DFT results

## LaIn2BiSe4 in P2/m, +2.4% equibiaxial strain in (010)
LAK results
photon energy at which the absorption coefficient reaches 10 μm⁻¹: 2.046 eV
R(589 nm): 38.17 %
refractive index at 193 nm: 0.702
imaginary refractive index (193 nm): 1.570

## CdHg4Se5 in I-4
PET-MAD-S 1.6+D3(BJ) (machine-learned potential) results
V/N: 29 Å³ per atom

## Sc3TiSn2N2 in P3m1
PBEsol results
V/N: 16 Å³ per atom

## CaMnAlIn2 in P4/mmm
PBEsol results
remark: not the ground state; doubtful
formation enthalpy: 0.0 eV atom⁻¹

## scheelite-type CaMoO4, -0.8% equibiaxial strain in (100)
HSE06 results
calculated minimum direct band gap: 5.018 eV
directional harmonic mean hole mass ⟨1/mh*⟩⁻¹: 2.091 m0
strain energy: 0.900 meV per atom
mean biaxial stress (tension positive): -1.100 GPa
experiment: unstrained CaMoO4 (tetragonal scheelite, I41/a): band gap = 3.79 eV (powder, UV-vis diffuse reflectance)

## In2Ga3As3Sb2 in R3m, +0.75% uniaxial deformation along [0001]
PBEsol results
strain energy: 0.431 meV per atom
uniaxial stress σ (positive in tension): 0.737 GPa

## C4H5N3Se in P-1
HSE06+D3(BJ) results
formation enthalpy: 0.0 eV atom⁻¹

## AgAuNiSn in P3m1, at 10 GPa
r2SCAN results
remark: doubtful
average Fermi velocity: 6.427 10⁵ m/s